hexagonal BP (boron phosphide) (P6_3/mmc) by GFN1-xTB (tight binding) -> arithmetic mean of the Voigt and Reuss shear moduli 39.03 GPa, VRH-averaged elastic modulus E 100.1 GPa, elastic tensor component C11 414.6 GPa, elastic tensor component C12 159.8 GPa, elastic tensor component C13 2.53 GPa [measured: BP (F-43m): shear modulus 157 GPa (polycrystal, derived from nanoindentation modulus and X-ray bulk modulus), Young's modulus 324 GPa]
trigonal KAlMo2O8 (potassium aluminum molybdate) (P-3m1), pressure: 4.5 GPa by PBEsol (remark: without LO-TO splitting) -> highest phonon wavenumber at q = 0 (without LO–TO splitting) 1032 cm^-1 [measured: KAlMo2O8 (P-3m1) at ambient pressure: highest zone-centre phonon 1003 cm⁻¹ (powder, 295 K, Raman spectroscopy)]
rhombohedral MgCoO2 (R-3m) by PET-OMat-S (machine-learned potential) -> volume per atom 9.7 A^3/atom
hexagonal NiCu2Sn (P-6m2) by PET-OMat-S (machine-learned potential) (remark: without LO-TO splitting) -> highest phonon wavenumber at q = 0 (without LO–TO splitting) 282 cm^-1
rock-salt sodium chloride (Fm-3m) by HSE06 -> calculated E_g 6.44 eV [measured: band gap 8.5 eV (NaCl structure, approximate value)]
monoclinic CuScCl4 (P2/m) by HSEsol -> calculated E_g (direct) 2.046 eV
orthorhombic Ir5Ni3Ge4 (Pmm2) by r²SCAN -> volume per atom 13.6 A^3/atom
cubic Fe13Si3 (Pm-3m) by PBE -> DOS near E_F (about ±0.4 eV) 0.860 states/eV per atom, spin polarization near the Fermi level 15.07 %, largest atomic spin magnetic moment 2.430 Bohr magnetons
Al3P2As (Pmm2), +2.4% shear strain between [001] and [100] by PBEsol -> harmonic mean of the directional hole effective masses 0.306 m0
rhombohedral Sb10Te3 (R-3m), biaxial ε_∥ = -3%, (0001) plane by PET-OMat-S (machine-learned potential) -> volume per atom 32.3 A^3/atom [measured: unstrained Sb10Te3 (R-3m): volume 30.84 Å³/atom (293 K, diffraction)]
rhombohedral Zr2CN (R-3m), biaxial ε_∥ = +1%, (0001) plane by RPBE -> DOS near E_F (about ±0.2 eV) 0.265 states/eV per atom, avg. Fermi velocity v_F 7.876 10⁵ m/s, strain energy per atom 3.967 meV atom⁻¹, ⟨σ_∥⟩ (tension positive) 4.745 GPa
hexagonal CoCu (P-6m2), biaxial ε_∥ = -1.6%, (10-10) plane by PBE -> net magnetization 0.78 μ_B/atom
monoclinic Si4C3Ge (Pm), biaxial ε_∥ = +2%, (001) plane by PBEsol -> DOS near E_F (about ±0.2 eV) 0.125 states/eV per atom, strain energy per atom 9.342 meV atom⁻¹, ⟨σ_∥⟩ (tension positive) 6.110 GPa
cubic Li3SrGaTe4 (P-43m) by PET-OMAD-S (machine-learned potential) -> minimum optical phonon frequency ω_min at the Γ point (imaginary modes negative) 50.24 cm^-1
orthorhombic Fe2CuNi5 (Pmmm), under biaxial strain of +1% in the (001) plane, other dimensions fixed by RPBE -> DOS near E_F (about ±0.2 eV) 0.734 states/eV per atom, spin polarization near the Fermi level -51.85 %, largest atomic spin magnetic moment 2.975 Bohr magnetons
AuBr (gold(I) bromide), atomically thin sheet, uniaxially strained in-plane by +3%, normal to a shortest lattice vector by HSEsol -> calculated E_g 3.02 eV